Computed values

Within r²SCAN+U, Sr4MnO6 (R-3c) is found to have a formation energy of -2.8 eV per atom. Within r²SCAN+U, Fe3O4 (C2/m) is found to have a largest atomic moment of 3.98 μB, a magnetisation of 0.08 T and a lead of parallel spins over the best other order of -166 meV per magnetic atom. Experiment gives Fe3O4 (Fd-3m) an ordered moment of 3.6 μB (single crystal, for Fe, 298 K, B (octahedral) site, possibly 1.2% Ti, room temperature uncertain). Experiment gives Fe3O4 (inverse spinel, Fd-3m) a saturation magnetisation of 0.603 T (saturation). Within HSE06 hybrid DFT, YMoB4 (Pbam) is found to have a calculated least direct gap of 0.64 eV. When it is measured, the band gap is 0.28 eV (resistivity vs temperature). Within r²SCAN+U, NaGaCr2O4 (No. 164) is found to have a formation energy of -2.1 eV per atom. Within r²SCAN+rVV10, Mn4SnTe2 (I4/mmm) is found to have a density of 5.49 g/cm³, an energy above competing phases of 79 meV/atom and a cohesive energy of 3.47 eV/atom. Within r2SCAN meta-GGA, SrMoFe (No. 63) is found to have a largest atomic moment of 2.90 μB, a magnetisation of 0.00 T, a size of the spin polarisation at Fermi level of 0.00 % and a lead of parallel spins over the best other order of -7 meV per magnetic atom. CO (carbon monoxide) (No. 62) was studied in derived from diffusion Monte Carlo on cohesion (with LDA's fixed nodes) and from the RPA on formation and cohesion (on r²SCAN's orbitals), where its shortfall of the RPA's cohesive energy equals 0.27 eV per atom. Cu2Ni2O5 (No. 12) was studied in r²SCAN+U, where its magnetic moment equals 0.1 μB per atom. TcCo2Zn (No. 139) was studied in DFT (PBEsol), where its volume equals 12 Å³ per atom. Ni2BeSi (P21) was studied in r2SCAN meta-GGA, where its formation energy equals -0.5 eV per atom. Cr2IrSe5 (P-1) was studied in r²SCAN+rVV10, where its density equals 7.28 g/cm³, its energy above competing phases equals 76 meV/atom, its cohesive energy equals 4.18 eV/atom and its states at Fermi level equals 0.33 per eV per atom. Within r2SCAN meta-GGA, Be3WMo2N6 (No. 185) is found to have a magnetic moment of 0.0 μB per atom. CaTiVCoCu (No. 63) was studied in r2SCAN meta-GGA, where its volume equals 18 Å³ per atom. Ni9S8 (Fm-3m) was studied in r2SCAN meta-GGA, where its volume equals 15 Å³ per atom. Cr3O8 (P-3) was studied in r²SCAN+U, where its shear modulus equals 18 GPa and its Young's modulus equals 41 GPa. Within r2SCAN meta-GGA, the (031) surface of Li6Nb4Mn5H30 (No. 44) is found to have a surface energy of 0.8 J/m². Al3Sn2F17 (No. 8) was studied in r2SCAN meta-GGA, where its formation energy equals -3.3 eV per atom. Ba4Sb2Te (No. 122) (light: 638, lifetime: 1, gap: G0W0, bands: semilocal) was studied in AMSET (on r²SCAN's bands), where its mobility of electrons in the cell equals 20.5 cm²/(V s) and its mobility of holes in the cell equals 35.1 cm²/(V s). Mn2Zn3Sb4 (No. 160) was studied in r²SCAN+rVV10, where its formation energy equals 0.0 eV per atom. Within r2SCAN meta-GGA, the (01-12) surface of Zr2Nb4Mn7 (R-3m) is found to have a work function of 4.0 eV. Within r2SCAN meta-GGA, MgCo3Zn2 (No. 123) is found to have a magnetic moment of 0.0 μB per atom. Within DFT (PBEsol), VCo3Pd2 (No. 12) is found to have a shear modulus of 91 GPa and a Young's modulus of 239 GPa. Mg3Mn2Ge2Te7 (No. 156) was studied in HSE06 hybrid DFT, where its calculated least direct gap equals 1.73 eV. Ge2TeS6 (No. 5) was studied in PET-MAD, harmonic, on a structure that the potential relaxed and DFT didn't, where its lowest optical phonon at Γ (negative if imaginary) by a learned potential equals 26 cm⁻¹, its highest phonon at Γ without the LO shift by a learned potential equals 468 cm⁻¹, its lowest phonon among the waves that double the cell (negative if imaginary) by a learned potential equals 4 cm⁻¹, its most imaginary phonon (negative, or 0 if there is none) by a learned potential equals 0 cm⁻¹, its top of the phonon spectrum by a learned potential equals 473 cm⁻¹ and its mean phonon frequency by a learned potential equals 211 cm⁻¹. Within r2SCAN meta-GGA, FeBeSi (No. 129) is found to have a density of 5.20 g/cm³, an energy above competing phases of 159 meV/atom and a cohesive energy of 4.49 eV/atom. When FeBeSi (Γ) is measured, the density is 5.13 g/cm³. Ba5C2F2 (No. 12) was studied in r2SCAN meta-GGA, where its magnetic moment equals 0.1 μB per atom. Within r2SCAN meta-GGA, BaZnPtTe3 (No. 11) is found to have a formation energy of -0.8 eV per atom. InThMo2N5 (No. 143) was studied in r²SCAN+rVV10, where its volume equals 13 Å³ per atom. Within r2SCAN meta-GGA, Rh4SbTe3 (No. 63) is found to have a magnetic moment of 0.0 μB per atom. Within r²SCAN+rVV10, the (130) surface of Tl2CdSe2 (No. 72) is found to have a surface energy of 0.3 J/m². defect chalcopyrite CdGa2Te4 (I-4) was studied in HSEsol, where its volume equals 31 Å³ per atom. In experiments on it, the volume is 31.32 Å³/atom (diffraction). Within r2SCAN meta-GGA, the (30-32) surface of DyPtAu (P-62m) is found to have a work function of 3.8 eV.